Simulation summary

KLiMgSe2 (space group I-4m2); vdW-DF-cx (remark: without LO-TO splitting); highest-frequency Γ mode without LO–TO splitting: 384 1/cm
Ni2In (space group Fd-3m); BEEF-vdW; cell volume per atom: 14 Å³/atom; vs observed: Ni2In (P63/mmc): volume = 12.97 Å³/atom (diffraction)
La2Au (space group P-3m1), on the lattice of La2Ir; SCAN (remark: doubtful); average electron speed at the Fermi level: 2.188 10⁵ m/s
KLiCdSe2 (space group I-4m2); PET-OMAD-S (machine-learned potential); C44: 3.88 GPa; ν_VRH: 0.318
hcp Ag (space group P63/mmc); GGA-PBEsol (remark: without LO-TO splitting); highest-frequency Γ mode without LO–TO splitting: 173 1/cm
Sc3Cu2Al (space group P4/mmm); PET-OMat-S (machine-learned potential); bulk modulus: 83 GPa
In4P2AsSb (space group P3m1), -3% biaxial strain in the (0001) plane; WC; elastic strain energy: 20.70 meV/atom; mean biaxial stress (tension positive): -3.800 GPa
Ca4SnAs (space group P4/mmm); r²SCAN; basal-plane ρ_e-ph at room temperature: 57.37 μΩ·cm; phonon-induced electrical resistivity in the c direction at room temperature: 42.97 μΩ·cm; electron-phonon mass enhancement parameter λ: 0.252; average distance an electron travels between collisions at room temperature: 7.360 nm